DFT results

InGa3N4 [R3m], +0.75% shear strain between [1-100] and [11-20] by HSE06 hybrid DFT => calculated smallest direct gap 1.735 eV, energy relative to the unstrained structure 0.233 meV per atom, shearing stress (τ) 0.800 GPa [expt.: InGa3N4 (alloy, P63mc): band gap = 2.55 eV (film, 105 nm, 295 K, optical transmission)]
Ti₄NiPd [No. 123] by PET-OMat-S (machine-learned potential) => elastic constant C44 78.10 GPa, ν_VRH 0.343, longitudinal sound speed in the polycrystalline material 5.573 km s⁻¹, vt (polycrystal) 2.728 km s⁻¹, θD^el 366.5 K
Zn₃InGaO₆ [No. 160] by HSE06 hybrid DFT => calculated smallest direct gap 2.800 eV
MgRh₃In₂ [No. 164] by r2SCAN meta-GGA => out-of-plane (c-axis) ρλ product 29.95 10⁻¹⁶ Ω m²
RbAg₂H₃ [No. 71], at the lattice parameters of RbNa₂H₃ by r²SCAN+D4 => density of states within about 0.2 eV of the Fermi energy 0.100 states/eV per atom
Sr₂Zn₂In₂Al₃Ga [No. 5], at the lattice parameters of Sr₂Zn₂In₂Cd₃Ga by r2SCAN meta-GGA (remark: without LO-TO splitting) => ω_max(Γ) 280 cm^-1
SrIrGa₃ [No. 107] by SevenNet-l3i5 (machine-learned potential) (remark: without LO-TO splitting) => ω_max(Γ) 197 cm^-1
BaPdSn [P63/mmc], on the lattice of BaCuSn by HSEsol+SOC => density of states within about 0.2 eV of the Fermi energy 0.826 states/eV per atom
Y₃C₂ [No. 164] by r2SCAN meta-GGA => formation enthalpy -0.49 eV/atom
WC-type niobium(III) nitride, under +1.5% shear between [11-20] and [1-100] by DFT (PBEsol) => density of states within about 0.2 eV of the Fermi energy 0.123 states/eV per atom, direction-averaged resistivity scaling figure of merit (ρ0λ) 57.95 10⁻¹⁶ Ω m², energy relative to the unstrained structure 1.418 meV per atom, shearing stress (τ) 2.851 GPa
Be2Si2P3Sb [C2] by PBEsol+SOC => me* 0.27 m0
Mg₃Rh₂Ni [No. 65] by DFT (PBEsol) => min. optical phonon freq. at Γ (imag. as negative) 78.10 cm^-1, dimensionless electron–phonon coupling λel-ph 0.140, electronic mean free path at T = 300 K 18.20 nm
K₃Na₆AsP₂ [No. 71] by DFT (PBEsol) (remark: doubtful) => low-frequency dielectric constant 18.5
Li₂BaCaSb₂ [No. 164] by DFT (PBEsol) => Hill-averaged shear modulus GH 29.24 GPa, Young's modulus (Voigt–Reuss–Hill average) 69.32 GPa, elastic constant C11 81.53 GPa, elastic constant C12 15.85 GPa, elastic constant C13 18.78 GPa
Cd4Al3GaAs4O4 [P1] by HSE06 hybrid DFT => atomic volume 19.0 Å^3/atom
InHCl [Immm] by DFT (PBEsol) => atomic volume 30.1 Å^3/atom